Calculations on BeZn3Se4 (P3m1) with HSE06 yield a computed smallest direct gap of 2.851 eV.
Calculations on TiSiO4 (F-43m) (+1.5% biaxial strain in the (001) plane) with WC yield a computed smallest direct gap of 4.203 eV.
Calculations on CaAs2O6 (C2/m, no. 12) with DD-RSH-CAM+SOC yield a computed smallest direct gap of 7.350 eV.
Calculations on NaCl-type beryllium sulphide with HISS yield a computed smallest direct gap of 5.769 eV.
With PBEsol, we obtain for BaSiO3 (R-3m) (-4.5% uniaxial strain along [1-100], other dimensions held) a computed smallest direct gap of 4.359 eV.
Calculations on ZnCdSSe (Cm, no. 8) with evGW@r2SCAN yield a computed smallest direct gap of 2.578 eV. Experimentally, Cd0.5Zn0.5S0.5Se0.5 (wurtzite, P63mc) has a band gap of 2.43 eV (film, 300 K, optical transmission).
Calculations on K3AuC4N4 (R3c, no. 161) with AM05 yield a computed smallest direct gap of 4.484 eV.
Calculations on RbY2TlSe4 (P-6m2, no. 187) with r2SCAN yield a computed smallest direct gap of 2.953 eV.
Calculations on Ruddlesden-Popper dibarium stannate (I4/mmm, no. 139) (+0.5% uniaxial strain along [001]) with mBEEF yield a computed smallest direct gap of 3.654 eV.
Calculations on RbBrF2 (R-3m, no. 166) (-1.5% biaxial strain in the (0001) plane) with vdW-DF-cx yield a computed smallest direct gap of 2.638 eV.
Calculations on K2SrCdBiSb (I212121, no. 24) (on the lattice of K2CaCdBiSb) with PBEsol yield a computed smallest direct gap of 0.499 eV.
Calculations on Mg2Zn6S5Se3 (P3m1) with RS-DDH yield a computed smallest direct gap of 3.123 eV.
Calculations on Mg2Pb2SnS5 (R3m, no. 160) (at 2 GPa) with r2SCAN yield a computed smallest direct gap of 1.053 eV.
With HSE06, we obtain for Ba4SiGeS4Se4 (Pm) (+1.5% uniaxial strain along [010], other dimensions held) a computed smallest direct gap of 3.170 eV.
With HSE06, we obtain for Ga5Al2SbAs6 (R3m) (+2% uniaxial strain along [11-20]) a computed smallest direct gap of 0.440 eV, an energy relative to the unstrained cell of 3.504 meV/atom and a uniaxial stress, positive in tension of 2.314 GPa.
With LDA, we obtain for AgCd2GaTe4 (Pmn21, no. 31) a computed smallest direct gap of 0.355 eV.